| Compound | Space group | lab value | Functional | Result |
|---|---|---|---|---|
| gallium(III) telluride | No. 9 | Ga2Te3 (sphalerite type, F-43m): band gap = 1.1 eV; Ga2Te3 (sphalerite, F-43m): density = 5.75 g/cm³ | HSE06+D3 | calculated smallest direct gap 1.41 eV; calculated electronic band gap E_g with SOC included 1.07 eV; mass per unit volume 5.85 g/cm3; formation energy ΔE_cp relative to the most competing phases -9 meV per atom |
| rhombohedral Al4C3 | R-3m | - | DFT (r2SCAN) | calculated smallest direct gap 2.40 eV |
| ScIn3S6 | No. 146 | - | DFT (r2SCAN) | calculated smallest direct gap 2.02 eV |
| Pb3SnTe4 | No. 65 | - | r2SCANh | calculated smallest direct gap 0.93 eV; mass per unit volume 7.61 g/cm3; formation energy ΔE_cp relative to the most competing phases 6 meV per atom |
| Ca2MnAs2 | No. 72 | - | hybrid DFT (HSE06) | calculated smallest direct gap 1.92 eV; calculated electronic band gap E_g with SOC included 1.84 eV |
| BiBr2Cl | No. 12 | - | HSE06+D3 | calculated smallest direct gap 3.70 eV; mass per unit volume 5.07 g/cm3; formation energy ΔE_cp relative to the most competing phases 16 meV per atom |
| Cu2InBSe4 | No. 121 | - | hybrid DFT (HSE06) | calculated smallest direct gap 0.81 eV |
| CuHg2InSe4 | I-42m | - | hybrid DFT (HSE06) | calculated smallest direct gap 0.29 eV; mass per unit volume 6.86 g/cm3; formation energy ΔE_cp relative to the most competing phases 4 meV per atom |
| ordered As2Te1.5S1.5 | No. 26 | - | HSE06+D3 | calculated smallest direct gap 0.43 eV; calculated electronic band gap E_g with SOC included 0.28 eV; mass per unit volume 5.55 g/cm3; formation energy ΔE_cp relative to the most competing phases 87 meV per atom |
| gadolinium sesquichloride | No. 12 | band gap = 0.85 eV (electrical measurements) | hybrid DFT (HSE06) | calculated smallest direct gap 1.19 eV |
| NbSe2Br2 | No. 2 | - | hybrid DFT (HSE06) | calculated smallest direct gap 1.91 eV |
| ordered BeTe0.5S0.5 | No. 122 | - | hybrid DFT (HSE06) | calculated smallest direct gap 2.97 eV; calculated electronic band gap E_g with SOC included 2.83 eV; mass per unit volume 4.11 g/cm3; formation energy ΔE_cp relative to the most competing phases 70 meV per atom |
| α-strontium metatantalate | - | band gap = 4.4 eV (orthorhombic), band gap = 4.4 eV (powder, diffuse-reflection absorption spectroscopy) | hybrid DFT (HSE06) | calculated smallest direct gap 4.82 eV; calculated electronic band gap E_g with SOC included 4.81 eV; mass per unit volume 7.63 g/cm3; formation energy ΔE_cp relative to the most competing phases -28 meV per atom |
| Cs2CdSnSe4 | No. 121 | - | hybrid DFT (HSE06) | calculated smallest direct gap 2.68 eV |
| In2AsP | P-4m2 | - | hybrid DFT (HSE06) | calculated smallest direct gap 0.89 eV; calculated electronic band gap E_g with SOC included 0.80 eV |
| Cu2CdSnTeS3 | No. 8 | - | hybrid DFT (HSE06) | calculated smallest direct gap 0.84 eV |